C₂₀H₁₄N₂O₈ (space group P1̄), at 4 GPa / r2SCAN+D4 / V/N 8.1 Å3/atom; vs measured: C20H14N2O8 (P-1) at ambient pressure: volume 9.84 Å³/atom (296 K, diffraction)
Ce₂Pt₄ZnPb₃ (space group P4̄m2) / PBEsol+SOC / electronic DOS in a window of about ±0.2 eV centered on the Fermi energy 2.133 states/eV per atom / maximum local spin moment 0.544 μB / largest orbital moment magnitude on any atom 0.567 μB
HfMnIr (space group Imma) / MVS / electronic DOS in a window of about ±0.2 eV centered on the Fermi energy 0.764 states/eV per atom / maximum local spin moment 3.167 μB
hexagonal MnNiSi, at 1.5 GPa / hybrid DFT (HSE06) / electronic DOS in a window of about ±0.2 eV centered on the Fermi energy 0.256 states/eV per atom / spin polarization near EF -18.92 % / maximum local spin moment 4.024 μB
Fe₃Sn₂ (space group R3̄m), +3% uniaxial deformation along [0001] / DFT (PBEsol) / electronic DOS in a window of about ±0.2 eV centered on the Fermi energy 0.532 states/eV per atom / spin polarization near EF 7.74 % / maximum local spin moment 2.077 μB / E_strained − E_unstrained 6.843 meV atom⁻¹ / uniaxial tensile stress (negative in compression) 4.990 GPa; vs measured: unstrained Fe3Sn2 (rhombohedral, R-3m): ordered moment 2.02 μB (for Fe, 4.2 K)
La4Al3InO12 (space group P-1) / r2SCANh / theoretical lowest direct bandgap 5.698 eV
WRu₂Co (space group R3̄m) / PET-OMat-S (machine-learned potential) / compression modulus 241 GPa
Ca₃LaSe₄ (space group Cmmm), -2.25% [010] uniaxial strain, lateral dimensions fixed / DFT (PBEsol) / electronic DOS in a window of about ±0.2 eV centered on the Fermi energy 0.255 states/eV per atom / E_strained − E_unstrained 6.358 meV atom⁻¹ / uniaxial tensile stress (negative in compression) -3.492 GPa
Pt₂Cu₃Au₃ (space group P2/m), P2/m configuration, 67% heteroatomic pairs / DFT (PBEsol) (remark: doubtful: two programs disagree under PBEsol) / real part of the complex refractive index at 193 nm 1.408
HfZr₃Ni₂Ge₂Si₂ (space group Cm), under biaxial strain of -4.5% in the (010) plane / DFT (r2SCAN) (remark: doubtful: the average over energy may be far from the value at the Fermi level itself, and can even change the other way) / electronic DOS in a window of about ±0.2 eV centered on the Fermi energy 0.408 states/eV per atom
TaNi₇ (space group Fm3̄m) / DFT (LDA) (remark: doubtful: it includes the strain energy of another functional's geometry) / formation energy per atom -0.14 eV/atom
C6H12 (space group P21/c) / HSE06+D3 / smallest first-neighbour distance of carbon 1.090 Å / longest C–neighbour distance in the first coordination sphere 1.098 Å